FeGeO6H6 (P1, #1)
functional: PBE0
calculated band gap: 4.14 eV

Bi3O4Cl (C2/c, #15), r2SCAN-optimized structure
functional: LAK
calculated band gap: 3.16 eV
measured: band gap 3.16 eV (powder, optical absorption edge)

Th2Se5 (Pbcn), on the r2SCAN structure
functional: r²SCAN0
calculated band gap: 2.04 eV

NH6AsO4 (I-42d)
functional: optB86b-vdW
calculated band gap: 4.34 eV

HgIn2Se4 (mercury indium selenide) (I-4, #82), based on the r²SCAN-rVV10 crystal structure
functional: r²SCAN0
calculated band gap: 2.28 eV
measured: band gap 1.58 eV (experimental column of Table 2)

Cs2In2Te6O16 (P-1, #2)
functional: DFT-r2SCAN
calculated band gap: 3.55 eV

perovskite TiYO3
functional: MS2
calculated band gap: 0.45 eV
measured: band gap 1.0 eV (Mott gap, approximate)

bixbyite In2O3 (Ia-3)
functional: DFT-HSE06
calculated band gap: 2.63 eV
measured: optical gap 3.75 eV (undoped)

perovskite potassium magnesium fluoride (Pm-3m, #221)
functional: HSE06+D3
calculated band gap: 9.74 eV

YAG (YAG), r2SCAN-optimized structure
functional: G0W0@r²SCAN
calculated band gap: 7.42 eV
measured: band gap 8.0 eV

alpha-GeSe (Pnma), on the r2SCAN+rVV10 structure
functional: DFT-HSE06
calculated band gap: 1.35 eV
measured: band gap 1.16 eV (orthorhombic)

ZnYCsSe3 (Cmcm, #63)
functional: vdW-DF3-opt2
calculated band gap: 2.04 eV
measured: band gap 2.41 eV (orthorhombic, single crystal, (010) face)